{"formula": "orthorhombic Ba3CaMg", "sg": "Cmcm, orthorhombic", "xc": "HSE06", "density of states within about 0.2 eV of the Fermi energy [states/eV per atom]": 1.160}
{"formula": "Y4Rh2Au", "sg": "R-3m", "xc": "BEEF-vdW", "density of states within about 0.2 eV of the Fermi energy [states/eV per atom]": 0.714}
{"formula": "PtNi4Cu4", "sg": "I4/mmm", "xc": "rVV10", "density of states within about 0.2 eV of the Fermi energy [states/eV per atom]": 1.030}
{"formula": "(001)-oriented orthorhombic Al2VO5 surface", "sg": "Cmcm, orthorhombic", "case": "14.3 Å thin film", "xc": "PBEsol", "density of states within about 0.2 eV of the Fermi energy [states/eV per atom]": 0.221, "spin polarization around the Fermi energy [%]": 100, "largest atomic spin magnetic moment [μ_B]": 0.988}
{"formula": "(110)-oriented tetragonal Sc4RuAg3 surface", "sg": "P4/mmm, tetragonal", "case": "6.9 Å thin film", "xc": "r2SCAN", "density of states within about 0.2 eV of the Fermi energy [states/eV per atom]": 0.874}
{"formula": "(10-10)-oriented hexagonal Sr2Ag3In6 surface", "sg": "P-62m, hexagonal", "case": "14.6 Å thin film", "xc": "HSE06", "remark": "doubtful", "density of states within about 0.2 eV of the Fermi energy [states/eV per atom]": 0.276}
{"formula": "(11-20)-oriented hexagonal Ta2WMoP4 surface", "sg": "P-6m2, hexagonal", "case": "8.1 Å thin film", "xc": "PBEsol", "density of states within about 0.2 eV of the Fermi energy [states/eV per atom]": 0.832}
{"formula": "(010)-oriented orthorhombic Sr2CaGa2Ge2 surface", "sg": "Immm, orthorhombic", "case": "4.6 Å thin film", "xc": "PBEsol", "density of states within about 0.2 eV of the Fermi energy [states/eV per atom]": 0.936}
{"formula": "(0001)-oriented trigonal Pt2AgTe3 surface", "sg": "P-3m1, trigonal", "case": "10.3 Å thin film", "xc": "r2SCAN+SOC", "density of states within about 0.2 eV of the Fermi energy [states/eV per atom]": 0.256}
{"formula": "hexagonal TiIr3", "sg": "P63/mmc, hexagonal", "xc": "SG4", "density of states within about 0.2 eV of the Fermi energy [states/eV per atom]": 0.895}
{"formula": "Ta2Ru3Al", "sg": "P4/mmm", "xc": "TM", "density of states within about 0.2 eV of the Fermi energy [states/eV per atom]": 0.782}
{"formula": "TiIrPdCu", "sg": "F-43m", "case": "(110) surface, 4.3 Å film", "xc": "rev-vdW-DF2", "density of states within about 0.2 eV of the Fermi energy [states/eV per atom]": 0.618}
{"formula": "(010)-oriented monoclinic TiAu9 surface", "sg": "C2/m, monoclinic", "case": "8.0 Å thin film", "xc": "PBEsol", "density of states within about 0.2 eV of the Fermi energy [states/eV per atom]": 0.608}
{"formula": "monoclinic NbMoSe4", "sg": "C2/m, monoclinic", "case": "two-dimensional crystal, 1-layer", "xc": "HSE06+D3(BJ)", "density of states within about 0.2 eV of the Fermi energy [states/eV per atom]": 0.393}
{"formula": "(001)-oriented monoclinic Hf2NiGe2 surface", "sg": "C2/m, monoclinic", "case": "8.5 Å thin film", "xc": "r2SCAN", "density of states within about 0.2 eV of the Fermi energy [states/eV per atom]": 0.921}
{"formula": "(010)-oriented orthorhombic Fe5Zn surface", "sg": "Cmmm, orthorhombic", "case": "11.8 Å thin film", "xc": "r2SCAN", "density of states within about 0.2 eV of the Fermi energy [states/eV per atom]": 0.622, "spin polarization around the Fermi energy [%]": -48.78, "largest atomic spin magnetic moment [μ_B]": 2.911}
{"formula": "trigonal WTiSiC3", "sg": "P3m1, trigonal", "xc": "r2SCAN+SOC", "density of states within about 0.2 eV of the Fermi energy [states/eV per atom]": 0.357}
{"formula": "hexagonal BaAu5", "sg": "P6/mmm, hexagonal", "xc": "rev-vdW-DF2", "density of states within about 0.2 eV of the Fermi energy [states/eV per atom]": 0.392}
{"formula": "CaPdPtGe2", "sg": "P4/nmm", "xc": "HSE06", "density of states within about 0.2 eV of the Fermi energy [states/eV per atom]": 0.344}
{"formula": "tetragonal Sc3Pd2", "sg": "P4/mmm, tetragonal", "xc": "r2SCAN", "density of states within about 0.2 eV of the Fermi energy [states/eV per atom]": 1.016}
{"formula": "SnSiTe3", "sg": "P-31m", "case": "sheet, 2 layers", "xc": "r2SCAN", "density of states within about 0.2 eV of the Fermi energy [states/eV per atom]": 0.350}
{"formula": "Ni2AgIn2", "case": "(0001) slab, thickness ≈ 10 Å, indices referred to the ordered cell, Bi substituted for the outermost In", "xc": "WC", "density of states within about 0.2 eV of the Fermi energy [states/eV per atom]": 0.533}
{"formula": "Rh3Pt", "sg": "I4/mmm", "xc": "r2SCAN", "density of states within about 0.2 eV of the Fermi energy [states/eV per atom]": 1.430, "avg. Fermi velocity vF [10⁵ m/s]": 4.386}
{"formula": "Mg3HfAu4", "sg": "P4/mmm", "case": "(110) surface, 9.1 Å film", "xc": "r2SCAN+SOC", "remark": "doubtful", "density of states within about 0.2 eV of the Fermi energy [states/eV per atom]": 0.501}
{"formula": "(001)-oriented monoclinic MnAsSe surface", "sg": "P21/c, monoclinic", "case": "5.3 Å thin film", "xc": "HSE06", "density of states within about 0.2 eV of the Fermi energy [states/eV per atom]": 0.276, "spin polarization around the Fermi energy [%]": 18.31, "largest atomic spin magnetic moment [μ_B]": 3.805}
{"formula": "orthorhombic CoPt2Cu4", "sg": "Immm, orthorhombic", "xc": "r2SCAN", "density of states within about 0.2 eV of the Fermi energy [states/eV per atom]": 0.401, "spin polarization around the Fermi energy [%]": -14.21, "largest atomic spin magnetic moment [μ_B]": 2.093}
{"formula": "(110)-oriented monoclinic Pd2In surface", "sg": "C2/m, monoclinic", "case": "7.4 Å thin film", "xc": "r2SCAN", "density of states within about 0.2 eV of the Fermi energy [states/eV per atom]": 0.463}
{"formula": "CoGaGe", "sg": "P4/nmm", "case": "(100) surface, 3.9 Å film", "xc": "LDA", "density of states within about 0.2 eV of the Fermi energy [states/eV per atom]": 1.102}
{"formula": "Y3CuAl3Si2", "sg": "P-62m", "case": "(10-10) surface, 5.9 Å film", "xc": "HSE06", "density of states within about 0.2 eV of the Fermi energy [states/eV per atom]": 0.193}
{"formula": "(100)-oriented tetragonal ScPdAuAg surface", "sg": "I-4m2, tetragonal", "case": "8.0 Å thin film", "xc": "PBEsol", "density of states within about 0.2 eV of the Fermi energy [states/eV per atom]": 0.813}
{"formula": "tetragonal RbMnP", "sg": "P4/nmm, tetragonal", "xc": "HSE12s", "density of states within about 0.2 eV of the Fermi energy [states/eV per atom]": 0.274, "spin polarization around the Fermi energy [%]": -24.22, "largest atomic spin magnetic moment [μ_B]": 4.162, "expt.": "ordered moment = 3.87 μB (powder, for Mn, 12.5 K, neutron diffraction)"}
{"formula": "ZrTa8Nb2", "case": "(001) slab, thickness ≈ 7 Å, indices referred to the ordered cell", "xc": "PBEsol", "density of states within about 0.2 eV of the Fermi energy [states/eV per atom]": 1.140}